Simulation summary

When Co3NiCu2 (Cm) (-1% uniaxial strain along [010]) is calculated with EAM (force field), the volume per atom is 11.3 Å^3/atom.

When SnGeSi₄N₈ (Pm, #6) (+3% uniaxial strain along [001]) is calculated with SevenNet-0 (machine-learned potential), the volume per atom is 12.0 Å^3/atom.

We ran DFT-PBEsol on MgHfO₃ (R3c, #161) and found that its volume per atom is 11.3 Å^3/atom.

When PdNi (R-3m) (-2% biaxial strain in the (0001) plane) is calculated with MACE-MPA-0 (machine-learned potential), the volume per atom is 13.0 Å^3/atom.

We ran PET-OMat-S (machine-learned potential) on antiperovskite Co₃ZnN and found that its volume per atom is 10.5 Å^3/atom.

We ran DFT-PBEsol on Mn2Fe2PdNi3 (P4mm) and found that its volume per atom is 11.9 Å^3/atom.

We ran DFT-PBE on HfZrCN (P-6m2) (-2% biaxial strain in the (0001) plane) and found that its volume per atom is 12.0 Å^3/atom.

When Co3Ga2Sn2 (Cm) is calculated with SevenNet-l3i5 (machine-learned potential), the volume per atom is 16.3 Å^3/atom.

We ran PET-OMat-S (machine-learned potential) on ilmenite-type MnNiO₃ (+4.5% uniaxial strain along [1-100]) (remark: not the ground state) and found that its volume per atom is 10.1 Å^3/atom.

When ZnMnS₂ (Cm, #8) is calculated with AM05, the volume per atom is 19.9 Å^3/atom.

We ran DFT-PBEsol on CsAu (Pm-3m, #221) and found that its volume per atom is 36.5 Å^3/atom. In experiments on it, the volume is 38.71 Å³/atom (diffraction).

We ran DFT-PBEsol on GeSi₆C (Pm, #6) (+1% biaxial strain in the (010) plane) and found that its volume per atom is 17.9 Å^3/atom.

We ran WC on Ag₃Sn (P-6m2, #187) (at 7.5 GPa) and found that its volume per atom is 17.5 Å^3/atom. In the lab, Ag3Sn (Pmmn) at ambient pressure shows a volume of 18.49 Å³/atom (diffraction).

When Rh2O3 (R-3c) is calculated with PET-OMat-S (machine-learned potential), the volume per atom is 10.8 Å^3/atom.

When Ti₄CoNiCu₂ (P4mm, #99) (+1.2% biaxial strain in the (110) plane) is calculated with DFT-PBE, the volume per atom is 14.2 Å^3/atom.

When ScAlO₃ (R3m, #160) (+1% uniaxial strain along [11-20]) is calculated with DFT-PBEsol, the volume per atom is 10.4 Å^3/atom. Measurements on unstrained ScAlO3 (Pnma) find a volume of 9.30 Å³/atom (283 K, diffraction).